Calculated properties

Calculations on 1T-niobium disulfide in P-3m1, trigonal (uniaxial strain ε = +2% along [11-20]) with r2SCAN+D3(BJ) yield a cell length a of 3.371 angstrom, a lattice constant c of 5.846 angstrom, a density ρ of 4.479 g/cc, an average nearest-neighbour interatomic distance of 2.470 angstrom, a minimum first-shell distance around S of 2.470 angstrom and a longest S–neighbour distance in the first coordination sphere of 2.479 angstrom. Measurements on NbS2 (P-3m1) find a = 3.42, c = 5.938 Å (film, 293 K, synchrotron powder XRD). Measurements on unstrained NbS2 (phase not stated) find a density of 4.4 g/cm³.
With DFT (PBEsol), we obtain for tetragonal Pb4VTaNb2Sb4 in I4mm, tetragonal an average volume per atom of 22.5 Å3/atom.
Calculations on tetragonal vanadium selenide V5Se2 in I4/mmm, tetragonal (sheared by +1.5% between the [100] and [001] axes) with r2SCAN+D3(BJ) yield an average nearest-neighbour interatomic distance of 2.535 angstrom, a minimum first-shell distance around Se of 2.494 angstrom and a longest Se–neighbour distance in the first coordination sphere of 2.628 angstrom.
Calculations on monoclinic ordered Hf0.5Ti0.5ZrPtSi3 in Cm, monoclinic with hybrid DFT (HSE06) yield a mean density of states in a window of roughly ±0.4 eV centred on EF of 0.377 states/eV per atom.
Calculations on tetragonal manganese silver gallium telluride MnAgGa2Te4 in I-42m, tetragonal with DFT (r2SCAN) yield a magnetic moment of 0.55 Bohr magnetons per atom.
Calculations on tetragonal GaHgC4N4S4 in I-4, tetragonal with DFT (PBEsol) yield a ΔEf of 0.16 eV per atom.
Calculations on Al2GeSe in I-42d with DFT (r2SCAN) yield a ΔEf of -0.44 eV per atom.
Calculations on 1T-titanium disulfide with rev-vdW-DF2 yield an elastic stiffness constant C13 of 11.54 GPa, an elastic stiffness constant C33 of 45.55 GPa, an elastic stiffness constant C44 of 16.95 GPa and a Poisson's ratio (Voigt–Reuss–Hill average) of 0.199.
Calculations on Hf2CN4 in P-3m1 (+1% biaxial strain in the (0001) plane) with DFT (LDA) yield a me* of 1.13 m_0.
Calculations on tetragonal cobalt platinum nickel silicide CoPtNi2Si4 in I4mm, tetragonal (lattice parameters set to CoPtNi2Al4 values) with DFT (r2SCAN) yield a mean density of states in a window of roughly ±0.2 eV centred on EF of 0.354 states/eV per atom.
With DFT (PBEsol), we obtain for HgIn2S4 in I-4 an incompressibility of 30 GPa.
Calculations on tetragonal C4H12I2CuN20 in P4nc, tetragonal with r2SCAN+D3(BJ)-ATM yield a ΔEf of 0.01 eV per atom.
Calculations on tetragonal Mo-Rh-Ga compound MoRh6Ga in P4/mmm, tetragonal (uniaxial strain ε = +2.4% along [100]) with DFT (PBEsol) yield an average volume per atom of 13.8 Å3/atom.
Calculations on tetragonal zirconium selenide Zr5Se4 in I4/m, tetragonal (uniaxial strain ε = +2% along [110]) with DFT (PBEsol) yield an average volume per atom of 21.6 Å3/atom.
With PET-MAD-S 1.6 (machine-learned potential), we obtain for tetragonal silver aluminum selenide in P-4m2, tetragonal ((001) biaxial strain, ε = +3%) an average volume per atom of 25.1 Å3/atom. When unstrained AgAlSe2 (I-42d) is measured, the volume is 23.83 Å³/atom (diffraction).
With hybrid DFT (HSE06), we obtain for cubic cobalt silicide Co11Si5 in Pm-3m, cubic a ΔEf of -0.39 eV per atom.
Calculations on CdScBi in P4/nmm with MACE-MPA-0 (machine-learned potential) yield an incompressibility of 42 GPa.
Calculations on Ca2CrP3 in P-1 with DFT (PBEsol) yield a ΔEf of -0.81 eV per atom.
Calculations on triclinic C22H8S6 in P-1, triclinic (P = 0.5 GPa) with rVV10 (remark: doubtful: the cell isn't fully relaxed; without LO-TO splitting) yield a top zone-centre optical mode of 3137 1/cm.
With DFT (PBEsol), we obtain for triclinic ordered Rb0.5K0.5C in P-1, triclinic a ΔEf of 0.36 eV per atom.
Calculations on cubic zinc rhodium telluride ZnRhTe in F-43m, cubic ((110) biaxial strain, ε = +2.4%) with LDA+SOC (remark: doubtful: the differences between the cells may be largely numerical noise or rounding) yield a mean density of states in a window of roughly ±0.2 eV centred on EF of 0.477 states/eV per atom.
With PBEsol+SOC, we obtain for cubic Pt-In compound PtIn4 in Im-3m, cubic (remark: doubtful) a mean density of states in a window of roughly ±0.2 eV centred on EF of 0.570 states/eV per atom.
Calculations on hexagonal Pd-Sn compound Pd2Sn3 in P6_3/mmc, hexagonal with v2-sregTM yield a mean density of states in a window of roughly ±0.2 eV centred on EF of 0.327 states/eV per atom.
Calculations on Mg2Y6N in Fm-3m (-0.8% biaxial strain in the (001) plane) with DFT (r2SCAN) yield a density ρ of 4.131 g/cc, an average nearest-neighbour interatomic distance of 2.633 angstrom, a minimum first-shell distance around Y of 2.389 angstrom, a longest Y–neighbour distance in the first coordination sphere of 2.405 angstrom and an ε⊥ (normal to the (001) plane) of 0.627 %.
Calculations on tetragonal vanadium ruthenium germanide V5RuGe2 in P-4m2, tetragonal with optB88-vdW yield a mean density of states in a window of roughly ±0.2 eV centred on EF of 0.571 states/eV per atom.
Calculations on AlIn in Pmmn with WC (remark: doubtful: it includes the strain energy of another functional's geometry) yield a ΔE relative to the Pmma configuration of -23.73 meV/atom.
Calculations on tetragonal Ti-W-Al compound TiW2Al2 in P4/mbm, tetragonal with hybrid DFT (HSE06) yield a ΔEf of -0.09 eV per atom.
Calculations on trigonal Mg3SSe2 in P3m1, trigonal with HSE12 yield a calculated band gap Eg of 4.06 eV.
With M06-SX, we obtain for trigonal Ac2SeTeBr2 in P-3m1, trigonal a me* of 0.28 m_0.
With DFT (r2SCAN), we obtain for UMn2 in Fd-3m (remark: doubtful) a magnetic moment of 0.96 Bohr magnetons per atom.
Calculations on orthorhombic Zr-Tl compound Zr5Tl in Cmmm, orthorhombic ((010) biaxial strain, ε = +2.4%) with PET-OMAD-S (machine-learned potential) yield a strain energy per atom of 7.348 meV/atom and a mean in-plane normal stress in the tension-positive convention of 2.048 GPa.
With DFT (PBEsol), we obtain for Ru2V2CN3 in Cmmm a calculated band gap Eg of 0.00 eV.